Compound & Symmetry & System & Functional & Average volume per atom [A^3/atom] & measured \\
\hline
Hf3Mo2C2N3 & R3m & under an applied pressure of 2.5 GPa & SevenNet-l3i5 (machine-learned potential) & 11.3 & - \\
PuRh3 & Pm-3m & +2% (110) biaxial strain & rVV10 & 16.8 & unstrained PuRh3 (Pm-3m): volume 16.51 Å³/atom (diffraction) \\